Compound & Space group & System & Theory & Cell volume per atom [Å³/atom] & lab value \\
\hline
cubic Laves phase Zn$_2$Zr & - & - & MACE-MPA-0 (machine-learned potential) & 16.7 & volume 16.86 Å³/atom (diffraction) \\
Bi$_3$Cl$_3$Sb$_4$ & C2/m, monoclinic & - & PET-OMat-S (machine-learned potential) & 33.7 & - \\
AsCa$_6$N$_2$Sb & Fm$\bar{3}$m, cubic & - & PET-OMat-S (machine-learned potential) & 22.4 & - \\
GaIn$_3$SSe$_3$ & P3m1, trigonal & (0001) biaxial strain, ε = -3% & PBE+D3(BJ) & 26.2 & - \\
Ca$_6$O$_8$Sn & Fm$\bar{3}$m, cubic & - & SevenNet-0 (machine-learned potential) & 14.8 & - \\
GeO$_8$SiZr$_2$ & R3m, rhombohedral & - & rigid-ion Morse (force field) & 25.5 & - \\
Ag$_2$Sc & I4/mmm, tetragonal & uniaxial strain ε = +1.5% along [110] & PET-OMat-S (machine-learned potential) & 19.2 & - \\
O$_6$Sr$_2$TiZr & P4/mmm, tetragonal & under 1.5 GPa & PBE & 13.3 & - \\
SnMgO2 & P4mm & - & LDA & 16.7 & - \\
Pb$_2$Se$_2$SnTe & Imm2, orthorhombic & - & PBEsol & 29.4 & - \\
LiPtF6 & R-3 & -0.5% uniaxial strain along [0001] & MACE-MPA-0 (machine-learned potential) & 13.7 & - \\
famatinite-type AsCu$_3$Se$_4$ & - & (100) biaxial strain, ε = +1.5% & PBE & 22.5 & - \\